Simulation summary

compound & space group & case & measured & theory & remark & result \\
\hline
Ga2AlN3 & P6_3mc, no. 186 & - & Ga2AlN3 (alloy, P63mc): band gap = 4.09 eV (film, photoluminescence peak) & B3PW91 & - & computed lowest direct band-gap energy E_dir 4.194 eV \\
Ba2Sr2Li3AgAs4 & Imm2, no. 44 & - & - & GGA-PBEsol & - & crystal density 4.892 g/cc; mean nearest-neighbour (NN) spacing 2.827 Å; a 4.521 Å; lattice constant b 16.89 Å; length of lattice vector c 7.808 Å; mean bond length at the Ba site for 12-fold coordination 3.369 Å \\
Li2RbPSeS3 & Cm, no. 8 & - & - & GGA-PBEsol & - & orientationally averaged electronic relative permittivity εr,∞ 4.441; long-wavelength index of refraction (isotropic average) 2.107 \\
Ti3WCN3 & P4/mmm, no. 123 & - & - & GGA-PBEsol & - & V/N 9.5 Å³ per atom \\
RbLi2SeCl & I4mm, no. 107 & - & - & r2SCAN meta-GGA & - & electron effective mass 0.41 m_e \\
lithium hexafluoroniobate & C2/m, no. 12 & - & - & HSE06 hybrid DFT & - & computed lowest direct band-gap energy E_dir 7.460 eV \\
wurtzite-stannite MnCu2SiS4 & - & - & - & mBJ & - & net magnetization 0.62 Bohr magnetons per atom \\
CaSnSe2 & P4/mmm, no. 123 & - & - & r2SCAN meta-GGA & - & crystal density 4.910 g/cc; mean nearest-neighbour (NN) spacing 2.990 Å; mean bond length at the Sn site for 6-fold coordination 2.992 Å; mean bond length at the Ca site for 6-fold coordination 2.992 Å \\
VFe3 & Pm-3m & +1% uniaxial strain along [111], other dimensions held & - & SCAN & doubtful & electronic density of states near the Fermi level (within about 0.2 eV) 0.879 states/eV per atom; mean Fermi speed 2.374 10⁵ m/s; spin polarisation near the Fermi level -92.93 %; largest on-site spin moment 2.343 μ_B; strain-induced change in total energy 0.234 meV atom⁻¹; uniaxial normal stress (compression negative) -0.393 GPa \\
AgGaSeTe & Cc, no. 9 & at 6 GPa & - & HSE06 hybrid DFT & - & computed lowest direct band-gap energy E_dir 1.571 eV \\
Ni4AgIn & Cmmm, no. 65 & - & - & MACE-MPA-0 (machine-learned potential) & - & heat of formation 0.07 eV/atom \\
HfMgAl2 & P4/mmm, no. 123 & - & - & GGA-PBEsol & - & ΘD (elastic) 432.9 K \\